Calculated properties

| Formula | Symmetry | Case | Theory | Remark | Result | lab value |
|---|---|---|---|---|---|---|
| Ge2N2O | Imm2 | - | DFT (PBEsol) | - | lattice constant a 3.070 Å; lattice constant b 9.232 Å; c-axis lattice parameter 4.878 Å; D_calc 4.546 g/cm^3 | - |
| GaB5N5As | P3m1, No. 156 | using the GaB5N5P cell parameters | r2SCAN+rVV10 | - | mean nearest-neighbour distance 1.678 Å; As-site bond length averaged over the 3 nearest neighbours 2.268 Å | - |
| K4RuIrO6 | C2, No. 5 | - | DFT (PBEsol) | - | net magnetization 0.12 μ_B/atom | - |
| zirconium titanate | I-4m2, No. 119 | +3% uniaxial deformation along [001] | HSEsol | - | calculated Eg 3.67 eV | unstrained ZrTiO4 (alloy, Pbcn): band gap = 3.65 eV (diffuse reflectance at room temperature) |
| AlBN2 | Imm2, No. 44 | +0.8% uniaxial deformation along [010] | r2SCAN+D3(BJ)-ATM | - | calculated Eg 2.91 eV | - |
| LaTiO2S | P4/mmm, No. 123 | at 4 gigapascals | DFT (PBE) | - | electronic density of states near the Fermi level (within about 0.2 eV) 0.378 states/eV per atom | - |
| Ta4PI | P4mm, No. 99 | - | rev-vdW-DF2 | doubtful | mean nearest-neighbour distance 2.738 Å | - |
| NbCrGe | P3m1, No. 156 | - | DFT (PBEsol) | - | B0 161 GPa | - |
| TiTaNb2Co8 | R3m, No. 160 | (0001)-plane biaxial strain: +3% | r2SCAN meta-GGA | - | lattice constant a 4.840 Å; c-axis lattice parameter 22.58 Å; D_calc 9.634 g/cm^3; mean nearest-neighbour distance 2.464 Å; shortest bond length from Nb to its first coordination sphere 2.665 Å; maximum first-shell Nb–neighbour separation r_max 2.994 Å | - |
| Mo4SSe7 | P3m1 | -3.6% biaxial strain in the (0001) plane, other dimensions held | PBE+D3(BJ) | - | E(ε) − E(0) 40.42 meV atom⁻¹; ⟨σ∥⟩ (tension positive) -9.815 GPa | - |
| Mn3Co3Ga2N2 | Pmmm | - | PET-OMat-S (machine-learned potential) | - | B0 165 GPa | - |
| C | - | sheet, +1% uniaxial strain in its plane, at right angles to a shortest lattice vector, other dimensions held | rSCAN | - | calculated Eg 0.00 eV | - |
| B2 RuTa | - | - | r2SCAN meta-GGA | without LO-TO splitting | highest Γ-point phonon frequency 140 1/cm | - |
| brizziite (sodium antimonate) | - | - | CHGNet 0.3.0 (machine-learned potential) | - | B0 62 GPa | - |
| InGa3N4 | P3m1, No. 156 | - | DFT (PBE) | - | calculated Eg 0.59 eV | InGa3N4 (alloy, P63mc): band gap = 2.55 eV (film, 105 nm, 295 K, optical transmission) |
| Sc3AlN4 | P3m1, No. 156 | using the In3AlN4 cell parameters | DFT (PBE) | - | B0 107 GPa | - |
| yttrium monochloride | - | nanosheet, ε_biax = +1.2% in plane | PBEsol+SOC | - | electronic density of states near the Fermi level (within about 0.2 eV) 1.685 states/eV per atom | - |
| Si3Sn | P-4m2, No. 115 | (001)-plane biaxial strain: +0.8% | r2SCAN meta-GGA | without LO-TO splitting | highest Γ-point phonon frequency 451 1/cm | - |
| PbSn9 | C2, No. 5 | - | PBE+D3 | doubtful: it includes the strain energy of another functional's geometry | formation energy per atom 0.03 eV/atom | - |
| KInHf2O6 | P4/mmm, No. 123 | at 5 gigapascals | r2SCAN meta-GGA | - | V/N 13.0 Å³/atom | - |
| MnSbO3 | R3m, No. 160 | -3% equibiaxial strain in (0001), other strain components zero | DFT (PBEsol) | - | calculated Eg 0.00 eV | - |
| Co4ZnGe3 | R3 | - | DFT (PBEsol) | - | net magnetization 0.25 μ_B/atom | - |
| WTiSe2Te2 | P3m1, No. 156 | - | LDA (VWN) | - | electronic density of states near the Fermi level (within about 0.2 eV) 0.406 states/eV per atom | - |
| MgCuO2 | Ama2 | - | MACE-MPA-0 (machine-learned potential) | - | B0 110 GPa | - |